DFT results

Formula & Symmetry & System & Method & Remark & Result & experimental value \\
\hline
BiSi2NbO8 & I-4m2 & +2.25% uniaxial strain along [001], other dimensions held & HSE06 & - & calculated E_g (direct) 1.993 eV & - \\
MoP2 & C2/m & +2.25% shear strain between [010] and [001] & MACE-MPA-0 (machine-learned potential) & - & E(ε) − E(0) 2.289 meV/atom; shear component of the stress tensor 2.202 GPa & - \\
NaH4N3C3O4 & P-1 & -1% uniaxial strain along [001] & PBE+D3(BJ) & - & calculated E_g (direct) 4.579 eV & unstrained NaH4N3C3O4 (P-1): optical gap 5.06 eV (powder, UV/Vis absorption edge) \\
Sr2AlBiO6 & P4/mmm & - & r2SCAN & doubtful & electronic DOS in a window of about ±0.2 eV centered on the Fermi energy 0.049 states/eV per atom & - \\
spinel CdAl2O4 & - & - & PBE & - & min. optical phonon freq. at Γ (imag. as negative) 135.0 cm⁻¹ & - \\
VSe & Cmcm & at 8 GPa & PBEsol & - & longest center-to-vertex distance in the V coordination polyhedron 2.504 Å; volumetric strain -7.621 % & - \\
Mg3Cd2Zn3S8 & Cmm2 & on the lattice of Mg3Cd2Zn3Se8 & r2SCAN & - & mean nearest-neighbor separation 2.520 Å; ⟨d_NN⟩ (S site, 4-fold coordination) 2.549 Å & - \\
Cd6Se5Te & Cm & +2.25% biaxial strain in the (010) plane, other dimensions held & PBEsol & - & E(ε) − E(0) 8.768 meV/atom; half-trace of the in-plane stress tensor (compression negative) 2.272 GPa & - \\